Computed values

Compound; Symmetry; System; Functional; Remark; Result; expt.
LuCo₃; R-3m; -; DFT (r2SCAN); -; "unit-cell edge length a 4.969 Å; unit cell dimension c 23.593 Å"; a = 4.955, c = 24.101 Å (PuNi3 type, X-ray diffraction)
wolframite-type manganese molybdate; P2/c; -; r²SCAN+D4; -; local spin moment on Mn 3.94 μ_B; -
tetragonal thallium indium diselenide; I4/mcm; -; r²SCAN0, Reuss's bound, as under hydrostatic pressure; -; bulk modulus B_0 28 GPa; -
Mn₃Sn; P6₃/mmc; -; HSE06+D3; D3 may have made this false; volume per atom 17.4 Å^3/atom; volume = 15.77 Å³/atom (diffraction)
Na₃Li(SO₄)₂·6H₂O; R3c; -; PBE0; -; E_f -1.43 eV/atom; -
orthorhombic silver chromate; -; using the r²SCAN-relaxed structure; DD-RSH-CAM with spin-orbit coupling; -; computed VBM–CBM gap 3.37 eV; band gap = 1.69 eV (orthorhombic, powder, 300 K, UV-vis diffuse reflectance)
tin(IV) fluoride; I4/mmm; -; revPBE; it relaxed far from the starting structure; volume per atom 21.0 Å^3/atom; volume = 13.01 Å³/atom (diffraction)
Cs₂Cd₃Te₄; Ibam; cell and ions relaxed in r2SCAN+rVV10; LC-ωPBE; -; computed VBM–CBM gap 6.87 eV; band gap = 2.45 eV (single crystal, direct, undoped)
cubic Laves phase LuIr₂; -; -; PBE0; -; E_f -0.87 eV/atom; -
TaFe2; P63/mmc; -; BLYP; -; "unit-cell edge length a 4.833 Å; unit cell dimension c 7.986 Å"; a = 4.8, c = 7.84 Å (MgZn2 type (C14))
NaCl-type tin(II) telluride; -; -; DFT (r2SCAN); -; E_f -0.26 eV/atom; formation enthalpy = -61.2 kJ/mol, or -0.317 eV/atom (NaCl structure (B1), 298 K)
rock-salt lead selenide; -; -; LAK; -; bulk modulus B_0 46 GPa; bulk modulus = 54.1 GPa
melilite-type Sr₂CdGe₂OS₆; -; -; r²SCAN+rVV10; -; atomization energy per atom 4.31 eV/atom; -
skutterudite EuRu₄Sb₁₂; -; -; RPBE; -; volume per atom 24.9 Å^3/atom; -
Tl₃AsS₄; Pnma; -; r²SCAN-L; -; "unit-cell edge length a 9.072 Å; lattice parameter b 11.007 Å; unit cell dimension c 9.238 Å"; a = 8.894, b = 10.855, c = 9.079 Å (diffraction, on the paper's own axes)
C15 YFe₂; Fd-3m; -; BLYP; -; volume per atom 16.6 Å^3/atom; -
skutterudite PrRu₄P₁₂; -; -; DFT (LDA); -; "orientation-averaged shear modulus G 109 GPa; aggregate Young's modulus 274 GPa; polycrystalline Poisson's ratio ν 0.255; c11 330 GPa; c12 114 GPa; c13 114 GPa"; -
aluminum nitride; -; -; vdW-DF-cx; -; volume per atom 10.5 Å^3/atom; volume = 10.43 Å³/atom (diffraction)
CeCo₃B₂; P6/mmm; -; r²SCAN+D3; -; magnetic moment 0.00 μB per atom; -
half-Heusler titanium cobalt antimonide; F-43m; -; rev-vdW-DF2; -; computed direct gap E_g^dir 1.74 eV; -
xenotime yttrium phosphate; I4₁/amd; using the r²SCAN-relaxed structure; hybrid DFT (HSE06); -; computed direct gap E_g^dir 8.03 eV; optical gap = 8.55 eV (powder, 7 K, exciton peak in VUV luminescence excitation spectrum)
C14 HfAl2; P63/mmc; -; r²SCAN+rVV10; -; "unit-cell edge length a 5.223 Å; unit cell dimension c 8.628 Å"; a = 5.23, c = 8.651 Å (Zn2Mg type)
trinickel silicide; Pm-3m; -; MS2; -; volume per atom 10.3 Å^3/atom; -
wurtzite copper hydride; -; -; vdW-DF-cx; -; bulk modulus B_0 119 GPa; bulk modulus = 72.5 GPa (298 K, DAC XRD compression)
double perovskite strontium yttrium tantalate; -; -; revPBE; -; E_f -3.02 eV/atom; -
L12 TaRh3; Pm-3m; -; vdW-DF3-opt2; -; magnetic moment 0.00 μB per atom; -
linnaeite (tricobalt tetrasulfide); -; -; DFT (LDA); -; local spin moment on Co 0.00 μ_B; -
titanium(III) oxychloride; Pmmn; -; r²SCANh; -; "c33 14.5 GPa; c44 5.8 GPa; c66 51.6 GPa"; -
C15 LaRh₂; -; -; BLYP; -; volume per atom 20.2 Å^3/atom; volume = 18.63 Å³/atom (diffraction)
monoclinic tungsten dioxide; P2₁/c; -; DFT (PBEsol); -; E_f -2.01 eV/atom; formation enthalpy = -589.9 kJ/mol
rubidium chlorate; R3m; -; RPBE; it relaxed far from the starting structure; "unit-cell edge length a 6.164 Å; unit cell dimension c 10.703 Å"; a = 6.09, c = 8.13 Å (G0_7 type)
rhodochrosite (MnCO3); R-3c; -; optB86b-vdW; -; "orientation-averaged shear modulus G 45.4 GPa; aggregate Young's modulus 119 GPa; polycrystalline Poisson's ratio ν 0.312; c11 208 GPa; c12 88.2 GPa; c13 70.8 GPa"; C11 = 224 GPa (Brillouin scattering), C12 = 93 GPa (Brillouin scattering), C13 = 76 GPa (Brillouin scattering)